According to DFT-r2SCAN, hexagonal Ni3N (under uniaxial strain of +1% in the [1-100] direction) has a lattice constant a of 4.603 Å, a lattice constant c of 4.226 Å, a density of 8.197 g/cm³, a mean distance to the nearest neighbour of 1.863 Å, a shortest distance from Ni to its first shell of neighbours of 1.861 Å and a longest distance from Ni to its first shell of neighbours of 1.869 Å. When unstrained Ni3N (P6322) is measured, a = 4.622, c = 4.306 Å. When unstrained Ni3N (hexagonal, P6322) is measured, the density is 7.66 g/cm³.

According to DFT-r2SCAN, InHgPdPt (#47) (at a pressure of 4 GPa) has a lattice constant a of 3.777 Å, a lattice constant b of 4.242 Å, a lattice constant c of 4.290 Å, a density of 14.90 g/cm³, a mean distance to the nearest neighbour of 2.840 Å and a shortest distance from Pt to its first shell of neighbours of 2.840 Å.

At the HSE06+D3 level, C5H5FBrN (#11) (at a pressure of 6 GPa) shows a lattice constant a of 6.229 Å, a lattice constant b of 5.406 Å, a lattice constant c of 7.429 Å, a density of 2.413 g/cm³, a mean distance to the nearest neighbour of 1.185 Å and a shortest distance from N to its first shell of neighbours of 1.056 Å.

At the DFT-r2SCAN level, Ga4Ti2Hf (#71) (at a pressure of 16 GPa) shows a lattice constant a of 3.038 Å, a lattice constant b of 3.988 Å, a lattice constant c of 17.08 Å, a density of 8.878 g/cm³, a mean distance to the nearest neighbour of 2.505 Å and a shortest distance from Hf to its first shell of neighbours of 2.780 Å.

At the r²SCAN+D3(BJ) level, C6N6O3 (P21) (at 4 GPa) shows a lattice constant a of 5.170 Å, a lattice constant b of 7.587 Å, a lattice constant c of 8.446 Å, a density of 2.115 g/cm³, a mean distance to the nearest neighbour of 1.254 Å and a shortest distance from N to its first shell of neighbours of 1.150 Å. In experiments on C6N6O3 (P21), a = 6.093, b = 7.504, c = 9.297 Å (293 K, on the paper's own axes).

According to DFT-r2SCAN, Al3GaInY2N7 (#8) has a lattice constant a of 14.58 Å, a lattice constant b of 3.334 Å, a lattice constant c of 8.109 Å, a density of 4.874 g/cm³, a mean distance to the nearest neighbour of 1.971 Å and a β of the conventional cell of 110.6 °.

At the DFT-HSE06 level, FeCuBr2I2 (#1) (-2% (010) biaxial strain) shows a lattice constant a of 6.184 Å, a lattice constant b of 6.393 Å, a lattice constant c of 6.811 Å, a density of 4.112 g/cm³, a mean distance to the nearest neighbour of 2.446 Å and a shortest distance from Br to its first shell of neighbours of 2.357 Å.

At the DFT-PBEsol level, Li3N (P6/mmm) (+1.2% biaxial strain in the (0001) plane) shows a lattice constant a of 3.652 Å, a lattice constant c of 3.845 Å, a density of 1.302 g/cm³, a mean distance to the nearest neighbour of 2.016 Å, a shortest distance from N to its first shell of neighbours of 1.922 Å and a longest distance from N to its first shell of neighbours of 2.109 Å. Measurements on unstrained Li3N (P6/mmm) find a density of 1.27 g/cm³. Measurements on unstrained Li3N (α, P6/mmm) find a = 3.648, c = 3.875 Å.

At the DFT-r2SCAN level, Ga4In3PAs6 (#8) shows a lattice constant a of 17.98 Å, a lattice constant b of 4.113 Å, a lattice constant c of 10.08 Å, a density of 5.308 g/cm³, a mean distance to the nearest neighbour of 2.469 Å and a β of the conventional cell of 112.1 °.

According to r²SCAN+rVV10, C6H6Cl6FeO9Ru2 (#2) (at a pressure of 0.5 GPa) has a lattice constant a of 6.644 Å, a lattice constant b of 11.60 Å, a lattice constant c of 12.30 Å, a density of 2.565 g/cm³, a mean distance to the nearest neighbour of 1.410 Å and a shortest distance from H to its first shell of neighbours of 0.974 Å. In the lab, C6H6Cl6FeO9Ru2 (P-1) shows a = 6.91, b = 11.773, c = 12.556 Å (single crystal, 120 K, single-crystal X-ray diffraction, on the paper's own axes).

At the DFT-r2SCAN level, Si3GeC6 (Cm) (-2.4% uniaxial strain along [100]) shows a lattice constant a of 9.908 Å, a lattice constant b of 3.016 Å, a lattice constant c of 7.381 Å, a density of 3.922 g/cm³, a mean distance to the nearest neighbour of 1.713 Å and a shortest distance from Si to its first shell of neighbours of 1.873 Å.

At the DFT-r2SCAN level, Sc2CoAl4Ge2 (I4/mmm) shows a lattice constant a of 4.013 Å, a lattice constant c of 18.77 Å, a density of 4.416 g/cm³, a mean distance to the nearest neighbour of 2.546 Å, a shortest distance from Ge to its first shell of neighbours of 2.751 Å and a longest distance from Ge to its first shell of neighbours of 2.852 Å.

At the DFT-PBEsol level, Ag3MnSe4 (#121) (ferromagnetic) shows a lattice constant a of 5.849 Å, a lattice constant c of 11.14 Å, a density of 6.051 g/cm³ and a mean distance to the nearest neighbour of 2.384 Å.

At the DFT-r2SCAN level, Al4SiC4 (#186) shows a lattice constant a of 3.274 Å, a lattice constant c of 21.67 Å, a density of 3.039 g/cm³ and a mean distance to the nearest neighbour of 1.936 Å. In experiments on it, a = 3.277, c = 21.676 Å (8H, X-ray diffraction) and the density is 3.03 g/cm³ (hexagonal).

At the DFT-HSE06 level, TiCaGeO5 (#15) shows a lattice constant a of 6.703 Å, a lattice constant b of 8.876 Å, a lattice constant c of 7.149 Å, a density of 4.112 g/cm³, a mean distance to the nearest neighbour of 1.849 Å and a β of the conventional cell of 114.0 °.

At the DFT-HSE06 level, Ca5BaO6 (#12) (+1.5% (001) biaxial strain) shows a lattice constant a of 6.154 Å, a lattice constant b of 10.67 Å, a lattice constant c of 6.002 Å, a density of 3.889 g/cm³, a mean distance to the nearest neighbour of 2.377 Å and a shortest distance from Ca to its first shell of neighbours of 2.330 Å.

According to DFT-HSE06, AuSrO2 (#12) (under uniaxial strain of -1% in the [010] direction) has a lattice constant a of 7.107 Å, a lattice constant b of 9.773 Å, a lattice constant c of 3.645 Å, a density of 8.307 g/cm³, a mean distance to the nearest neighbour of 2.156 Å and a shortest distance from Sr to its first shell of neighbours of 2.580 Å.

At the r²SCAN+rVV10 level, FeLiI4 (#10) (spin-unpolarized) shows a lattice constant a of 7.036 Å, a lattice constant b of 3.818 Å, a lattice constant c of 6.998 Å, a density of 5.284 g/cm³ and a mean distance to the nearest neighbour of 2.668 Å.

At the DFT-PBEsol level, Cs2CdPb (Cmcm) shows a lattice constant a of 11.95 Å, a lattice constant b of 8.734 Å, a lattice constant c of 6.960 Å, a density of 5.351 g/cm³ and a mean distance to the nearest neighbour of 3.419 Å.

At the DFT-HSE06 level, chalcopyrite CdSiAs2 (under uniaxial strain of -1% in the [001] direction) shows a lattice constant a of 5.934 Å, a lattice constant c of 10.84 Å, a density of 5.052 g/cm³, a mean distance to the nearest neighbour of 2.432 Å, a shortest distance from As to its first shell of neighbours of 2.359 Å and a longest distance from As to its first shell of neighbours of 2.651 Å. Measurements on unstrained CdSiAs2 (chalcopyrite, I-42d) find a = 5.884, c = 10.882 Å (298 K) and a density of 5.12 g/cm³ (from lattice constants).

At the DFT-r2SCAN level, Pt7Mn3 (#12) (under uniaxial strain of -2% in the [010] direction) shows a lattice constant a of 14.33 Å, a lattice constant b of 3.850 Å, a lattice constant c of 5.552 Å, a density of 16.98 g/cm³, a mean distance to the nearest neighbour of 2.717 Å and a shortest distance from Pt to its first shell of neighbours of 2.701 Å.

According to DFT-r2SCAN, V3TiC3 (#160) (+1.5% (0001) biaxial strain) has a lattice constant a of 3.015 Å, a lattice constant c of 27.79 Å, a density of 5.390 g/cm³, a mean distance to the nearest neighbour of 2.046 Å, a shortest distance from V to its first shell of neighbours of 1.976 Å and a longest distance from V to its first shell of neighbours of 2.160 Å.

According to r²SCAN+rVV10, C14H14NiO16 (#2) has a lattice constant a of 5.093 Å, a lattice constant b of 5.718 Å, a lattice constant c of 14.29 Å, a density of 2.036 g/cm³ and a mean distance to the nearest neighbour of 1.156 Å.

According to rev-vdW-DF2, Cr2NbSe5S (#8) (under uniaxial strain of +1% in the [010] direction) has a lattice constant a of 13.17 Å, a lattice constant b of 3.505 Å, a lattice constant c of 8.217 Å, a density of 5.706 g/cm³, a mean distance to the nearest neighbour of 2.447 Å and a shortest distance from Se to its first shell of neighbours of 2.465 Å.

At the HSE06+D3 level, MnO3Cl (#36) (at a pressure of 2 GPa) shows a lattice constant a of 6.852 Å, a lattice constant b of 9.840 Å, a lattice constant c of 4.824 Å, a density of 2.826 g/cm³, a mean distance to the nearest neighbour of 1.654 Å and a shortest distance from Cl to its first shell of neighbours of 2.068 Å. In experiments on MnO3Cl (Cmc21), a = 7.154, b = 10.083, c = 5.009 Å (single crystal, single-crystal X-ray diffraction, on the paper's own axes).

At the HSE06+D3 level, SnF4 (C2/c) (at 3 GPa) shows a lattice constant a of 9.570 Å, a lattice constant b of 4.870 Å, a lattice constant c of 4.861 Å, a density of 5.828 g/cm³, a mean distance to the nearest neighbour of 2.068 Å and a shortest distance from Sn to its first shell of neighbours of 2.067 Å. In experiments on SnF4 (tetragonal, I4/mmm) at ambient pressure, the density is 4.78 g/cm³ (298 K).

According to DFT-PBEsol, CdCo2Nd (#51) has a lattice constant a of 4.970 Å, a lattice constant b of 3.975 Å, a lattice constant c of 7.238 Å, a density of 8.697 g/cm³ and a mean distance to the nearest neighbour of 2.551 Å.

At the DFT-r2SCAN level, AlNi3Y2Ge4 (#115) shows a lattice constant a of 3.995 Å, a lattice constant c of 10.22 Å, a density of 6.833 g/cm³ and a mean distance to the nearest neighbour of 2.513 Å.

At the PBE+U level, Ni3Eu2Ca2B5 (#12) shows a lattice constant a of 12.19 Å, a lattice constant b of 3.863 Å, a lattice constant c of 10.43 Å and a β of the conventional cell of 115.4 °.

According to DFT-HSE06, ordered In0.5Ga0.5B2As3 (#8) (under uniaxial strain of -1% in the [001] direction) has a lattice constant a of 6.320 Å, a lattice constant b of 10.88 Å, a lattice constant c of 6.258 Å, a density of 5.587 g/cm³, a mean distance to the nearest neighbour of 2.146 Å and a shortest distance from As to its first shell of neighbours of 2.074 Å.

At the DFT-HSE06 level, ordered Cd0.125Hg0.375Mg0.5S0.25Se0.75 (#8) (under uniaxial strain of +1% in the [010] direction) shows a lattice constant a of 28.43 Å, a lattice constant b of 4.296 Å, a lattice constant c of 7.329 Å, a density of 5.183 g/cm³, a mean distance to the nearest neighbour of 2.565 Å and a shortest distance from S to its first shell of neighbours of 2.453 Å.

At the DFT-PBEsol level, Ag2HgSiSeTe3 (P1) shows a lattice constant a of 7.062 Å, a lattice constant b of 7.228 Å, a lattice constant c of 9.251 Å, a density of 6.491 g/cm³ and a mean distance to the nearest neighbour of 2.536 Å.